Computed values

## CeO2, (111) film, about 9 Å thick
r2SCAN results
valence band maximum below the vacuum level: 6.63 eV

## NiO₂ (nickel oxide) [R3̄m], sheet, 2L
TASK results
valence band maximum below the vacuum level: 8.51 eV

## ordered Hf₀.₆Ti₀.₄S₂, sheet
N12 results
valence band maximum below the vacuum level: 6.11 eV

## FeCN₂(112̄0) slab [P6₃/mmc], t_film = 6.1 Å
HSE06 results
remark: not the ground state; doubtful
valence band maximum below the vacuum level: 5.19 eV

## K₂NiO₂ (potassium nickel oxide), (110) film, approx. thickness 11 Å, Co instead of the outermost Ni
r2SCAN results
valence band maximum below the vacuum level: 4.10 eV

## Ge6SnSe8, neutral Se vacancy (next to 2 Ge and 1 Sn) in a sheet, 30-atom cell
GAM results
valence band maximum below the vacuum level: 5.04 eV

## Cs4TlCl5 [I4], (110) surface, 15.1 Å film
HSE06 results
valence band maximum below the vacuum level: 5.67 eV

## 2H-YCuO2 [P63/mmc], (11-20) surface, 7.0 Å film
LDA results
valence band maximum below the vacuum level: 4.43 eV

## BiAsS₃(010) slab [Pnma], t_film = 7.5 Å
HSE06 results
valence band maximum below the vacuum level: 5.71 eV

## Hg₂Zn₃Se₃Te₂(112̄0) slab [R3m], t_film = 6.3 Å
AM05 results
valence band maximum below the vacuum level: 5.23 eV

## LaZnPO(101) slab [P4/nmm], t_film = 3.6 Å
AM05 results
valence band maximum below the vacuum level: 3.83 eV

## ZrSn₂S₄Se₂ [C2/m], sheet, 2L
BEEF-vdW results
valence band maximum below the vacuum level: 6.59 eV

## pyrite-type PbO₂(110) slab [Pa3̄], t_film = 5.7 Å
r2SCAN results
valence band maximum below the vacuum level: 6.86 eV

## SrMg2As2 [P-3m1], (10-11) surface, 16.9 Å film
rSCAN results
valence band maximum below the vacuum level: 4.03 eV

## Rb₂KOCl(100) slab [Cmcm], t_film = 8.2 Å
PBEsol results
valence band maximum below the vacuum level: 1.80 eV

## InAl₂As₂Sb(100) slab [I4̄m2], t_film = 6.3 Å
r2SCAN results
valence band maximum below the vacuum level: 5.11 eV

## Sr2PdO3 [Immm], (001) surface, 12.7 Å film
r2SCAN results
valence band maximum below the vacuum level: 2.97 eV

## YScO4 [Cm], (010) surface, 8.9 Å film
HSE06 results
valence band maximum below the vacuum level: 5.07 eV

## Hg₃STe₂(010) slab [Imm2], t_film = 6.7 Å
r²SCAN+rVV10 results
valence band maximum below the vacuum level: 5.26 eV

## SrHI [P4/nmm], sheet, 1-layer-thick film
MVS results
valence band maximum below the vacuum level: 7.05 eV

## In₂Ga₃As₂Sb₃(100) slab [Imm2], t_film = 8.6 Å
HISS results
valence band maximum below the vacuum level: 5.12 eV

## CaPb₂O₂Cl₂, sheet
PBEsol results
valence band maximum below the vacuum level: 6.10 eV

## Mg2C3 [Pnnm], (100) surface, 15.8 Å film
r2SCAN results
valence band maximum below the vacuum level: 4.91 eV

## ordered ZrS₁.₅Se₀.₅ [Pmn2₁], sheet, 1-layer-thick film
LDA results
valence band maximum below the vacuum level: 6.27 eV
experiment: ZrS1.5Se0.5 (alloy, P-3m1): ionisation energy 6.74 eV ((001) face, photoemission threshold)

## TiSn₂Pt₂Se₁₀ (titanium tin platinum selenide), sheet
r2SCAN results
valence band maximum below the vacuum level: 5.91 eV

## Pb₂CdSeTe₂(110) slab [C2/m], t_film = 4.2 Å
PBEsol results
valence band maximum below the vacuum level: 4.82 eV

## CoPTe [P21/c], (010) surface, 5.8 Å film
HSE06 results
valence band maximum below the vacuum level: 5.25 eV

## Ti2Pd2GaBi [I-42d], (110) surface, 8.6 Å film
r2SCAN results
valence band maximum below the vacuum level: 4.10 eV

## Cs2CaF4 [I4/mmm], (001) surface, 22.1 Å film
r2SCAN results
valence band maximum below the vacuum level: 6.33 eV

## KHgSe, (001) film, about 7 Å thick (on the ordered crystal's own axes), with Tl for the outermost K
LDA results
valence band maximum below the vacuum level: 4.52 eV

## MgCdSSe(010) slab [Pm], t_film = 6.2 Å
mBEEF results
valence band maximum below the vacuum level: 6.39 eV

## GaAlSeS [P3m1], sheet, 1-layer-thick film
N12-SX results
remark: doubtful
valence band maximum below the vacuum level: 5.93 eV